Q: What does vdW-DF-cx give for rhombohedral HfMnTl4F12 (R-3m) (at 6 GPa)?
A: The hole mass (harmonic mean over directions) is 1.691 m_e and the largest spin moment on one atom is 2.601 μB.

Task: estimate the DFT (LDA) result for rhodochrosite (MnCO3) (R-3c) (-1% uniaxial strain along [0001]) (remark: doubtful).
Answer: hole mass (harmonic mean over directions) 2.847 m_e

Task: estimate the rev-vdW-DF2 result for LiLuNiPb (F-43m) (+1.5% biaxial strain in the (001) plane) (remark: doubtful: the gap is so narrow that the bands may be inverted).
Answer: hole mass (harmonic mean over directions) 0.217 m_e

Q: What does sX-LDA give for tetragonal NiCs2BrCl5 (I4mm) (+1.2% biaxial strain in the (001) plane) (remark: doubtful)?
A: The hole mass (harmonic mean over directions) is 1.970 m_e.

Q: What does SCAN+rVV10 give for monoclinic HfAg3F7 (Cm) (remark: doubtful)?
A: The hole mass (harmonic mean over directions) is 6.282 m_e.

Task: estimate the LDA (VWN) result for beta-vanadium pentoxide.
Answer: hole mass (harmonic mean over directions) 2.268 m_e

Q: What does rev-vdW-DF2 give for orthorhombic GaNaSe2 (Ibam)?
A: The hole mass (harmonic mean over directions) is 0.610 m_e.

Q: What does r2SCAN+D3(BJ) give for orthorhombic selenium dioxide (SeO2) (Pmc21) (-1% biaxial strain in the (010) plane)?
A: The hole mass (harmonic mean over directions) is 2.404 m_e, the median energy of the optical transitions is 7.259 eV, the energy relative to the unstrained cell is 1.011 meV/atom and the mean in-plane stress, positive in tension is -0.853 GPa.

Task: estimate the WC result for wurtzite magnesium telluride (P63mc).
Answer: hole mass (harmonic mean over directions) 0.444 m_e

Q: What does rMS-RPBEl give for Ba4Al6O12Te (I-43m) (remark: doubtful)?
A: The hole mass (harmonic mean over directions) is 2.395 m_e.

Q: What does r2SCAN+D3(BJ) give for monoclinic C10H4Br2N4S4 (P21/c) (at 4 GPa)?
A: The hole mass (harmonic mean over directions) is 1.037 m_e.

Q: What does rev-vdW-DF2 give for Al2SeS (P21/m) (on the lattice of Ga2SeS)?
A: The hole mass (harmonic mean over directions) is 0.476 m_e, the shear modulus (Hill average) is 20.35 GPa, the Young's modulus (Hill average) is 51.04 GPa and the Poisson's ratio (Hill average) is 0.254.

Q: What does hybrid DFT (HSE06) give for tetragonal MnMgSe2 (P-4m2) (+2% biaxial strain in the (001) plane, other dimensions held)?
A: The hole mass (harmonic mean over directions) is 0.413 m_e and the largest spin moment on one atom is 4.511 μB.

Task: estimate the HLE16 result for monoclinic Sc2OIBr (C2/m) (remark: doubtful: the gap is so narrow that the bands may be inverted).
Answer: hole mass (harmonic mean over directions) 3.816 m_e

Q: What does DFT-PBEsol give for AuSbO2 (C2/m) (remark: doubtful)?
A: The hole mass (harmonic mean over directions) is 1.740 m_e.

Task: estimate the DFT (r2SCAN) result for orthorhombic AuMgRbTe2 (Cmme) (remark: doubtful).
Answer: hole mass (harmonic mean over directions) 0.639 m_e

Q: What does MS1 give for trigonal LiCsTeSe (P3m1)?
A: The hole mass (harmonic mean over directions) is 1.417 m_e.

Task: estimate the DFT (r2SCAN) result for HfTa3O6 (R-3).
Answer: hole mass (harmonic mean over directions) 3.039 m_e

Task: estimate the DFT (r2SCAN) result for rhombohedral BeCd3Te4 (R3m).
Answer: hole mass (harmonic mean over directions) 0.254 m_e

Task: estimate the MS-PBEl result for WSe2 (P-6m2) (at 2 GPa).
Answer: hole mass (harmonic mean over directions) 0.900 m_e
Experiment gives WSe2 (1H monolayer, P63/mmc) a hole mass of 0.4 m_e (monolayer, doped, scanning SET compressibility).

Q: What does DFT (LDA) give for Na2Ga2SeTe3 (Fmm2) (+1.2% biaxial strain in the (010) plane) (remark: doubtful: the gap is so narrow that the bands may be inverted)?
A: The hole mass (harmonic mean over directions) is 0.482 m_e.

Task: estimate the WC result for tetragonal Bi2Sr5OS (P4/mmm).
Answer: hole mass (harmonic mean over directions) 0.161 m_e

Task: estimate the vdW-DF2 result for monoclinic Al3InAs2P2 (Pm) (on the lattice of GaAl3As2P2).
Answer: hole mass (harmonic mean over directions) 0.300 m_e

Task: estimate the r2SCAN+D3(BJ) result for C10H10Br4N2Zn (P21/c) (on the lattice of C10H10Cl4N2Zn) (remark: doubtful).
Answer: hole mass (harmonic mean over directions) 3.354 m_e